First-principles data

| Compound | Space group | System | Functional | Remark | Result | experiment |
|---|---|---|---|---|---|---|
| HfTiN2(001) surface | Pmmn, No. 59 | 18.7 Å thin film | SevenNet-0 (machine-learned potential) | - | surface formation energy 2.45 J m-2 | - |
| Ti2SiGe | P2/m, No. 10 | Ga incorporated on the Ge sublattice (Ga_{Ge}), at a (001) biaxial strain of +1.5% (ordered structure's axes), site fraction 1/6 | PBEsol | - | lattice constant a 2.866 Å; b-axis lattice constant 3.828 Å; c lattice constant 5.556 Å; average nearest-neighbor distance at the 12-coordinate dopant site 2.787 Å; volume change per atom -0.236 % | - |
| quartz (silica) | P3221, No. 154 | (0001) surface, 7.3 Å thin film | LDA | doubtful: it includes the strain energy of another functional's geometry | surface formation energy 2.64 J m-2 | SiO2 (quartz, P3121): mean surface energy = 0.78 J/m² (powder) |
| Ca2HfZrS6 | R3, No. 146 | - | PET-MAD-S 1.6+D3(BJ) (machine-learned potential) | - | enthalpy of formation -2.09 eV per atom | - |
| TaMoS4 | P-6m2, No. 187 | As incorporated on the S sublattice (As_{S}) (next to 3 Ta), 25% As-doped, under -1.2% (0001) epitaxial strain | PBE+D3(BJ) | - | lattice constant a 3.188 Å; c lattice constant 12.62 Å; average nearest-neighbor distance at the 3-coordinate dopant site 2.787 Å; volume change per atom 4.893 % | - |
| beta-silicon nitride | P63/m, No. 176 | - | non-SCC DFTB (tight binding) | - | volume per atom 10.5 Å³/atom | volume = 10.40 Å³/atom (295 K, diffraction) |
| TaFeSb | I-4m2, No. 119 | neutral Sb vacancy (V_{Sb}), -0.5% biaxial epitaxial strain on (001) (ordered-phase indexing), 24-atom simulation cell, elemental phases as reference | MACE-MPA-0 (machine-learned potential) | - | formation energy 3.95 eV | - |
| Mg3ZnS2Te2 | Cmm2, No. 35 | neutral S self-interstitial (S_{i}), 32-atom simulation cell, with respect to the elemental phases | LDA | doubtful: it includes the strain energy of another functional's geometry | formation energy -0.05 eV | - |
| InAlAsBi(11-20) surface | R3m, No. 160 | 6.7 Å thin film | PET-OMAD-S (machine-learned potential) | - | surface formation energy 0.47 J m-2 | - |
| Sr2Ca2SiGe(100) surface | Pmn21, No. 31 | 9.8 Å thin film | LDA | - | ionization potential 3.07 eV | - |
| InGaAsSb(11-20) surface | R3m, No. 160 | 4.3 Å thin film | PET-OMat-S (machine-learned potential) | - | surface formation energy 0.27 J m-2 | - |
| Mg2Zn2SSe3 | P3m1 | P substituting for S, 1 in 4 | r²SCAN | - | lattice constant a 4.051 Å; c lattice constant 13.36 Å; average nearest-neighbor distance at the 4-coordinate dopant site 2.454 Å; volume change per atom 0.620 % | - |
| Sn2STe(11-20) surface | R-3m, No. 166 | 4.3 Å thin film | HSE06 | - | ionization potential 5.13 eV | - |
| aluminum monoselenide | C2/m, No. 12 | - | LDA | - | CBM effective mass 0.42 m_0 | - |
| β-gallium(II) sulfide | - | two-dimensional (2D) nanosheet, 4 layers thick | r²SCAN+D3(BJ) | - | energy of cleavage 0.28 J m-2 | - |
| HfVS4 | P-3m1, No. 164 | Cr incorporated on the vanadium sublattice (Cr_{V}), 1 out of 4 | LDA | - | density of states within about 0.4 eV of the Fermi energy 0.423 states/eV per atom; spin polarization near the Fermi level 63.70 %; total spin moment ms of the cell 5.097 μ_B; largest local spin magnetic moment μ_spin 2.475 μ_B | - |
| CoAl3 | R-3m | - | PBEsol | - | enthalpy of formation -0.15 eV per atom | CoAl3 (phase not stated): formation enthalpy = -36.4 kcal/mol (298 K) |
| Ru2CoCuAl8 | P4/mmm, No. 123 | neutral Ru vacancy (V_{Ru}) (next to 8 Al and 2 Co), 24-atom simulation cell, with respect to the elemental phases | LDA | doubtful: it includes the strain energy of another functional's geometry | formation energy 2.70 eV | - |
| Cd3Hg2S5 | R3m, No. 160 | neutral Cd vacancy (V_{Cd}) (site 3 of 3), 30-atom simulation cell, with respect to the elemental phases | PBEsol | - | formation energy 3.67 eV | - |
| Mg3H2Cl4 | I4/mmm, No. 139 | - | PBEsol | - | εs 8.9 | - |
| Hf2ZrTiO8 | Pm, No. 6 | neutral O vacancy (V_{O}) (next to 3 Hf and 1 Zr), 24-atom simulation cell, with respect to the elemental phases | PBEsol | - | formation energy 6.30 eV | - |
| BaSrZrTiO6 | F-43m, No. 216 | - | PBE+U | doubtful | harmonic average of the effective mass of holes over crystal directions 1.236 m_0 | - |
| SrCaF4 | P4/mmm | neutral Ca vacancy, 48-atom cell, from the pure elements | SevenNet-0 (machine-learned potential) | - | formation energy 11.96 eV | - |
| Bi4O4TeSe | Cmmm | - | r²SCAN | - | harmonic average of the effective mass of holes over crystal directions 0.431 m_0; polycrystalline shear modulus in the Voigt-Reuss-Hill approximation 32.15 GPa; polycrystalline Young's modulus (Hill) 85.37 GPa; maximum zone-centre phonon frequency ω_max of the modelled cell 458.2 cm-1 | - |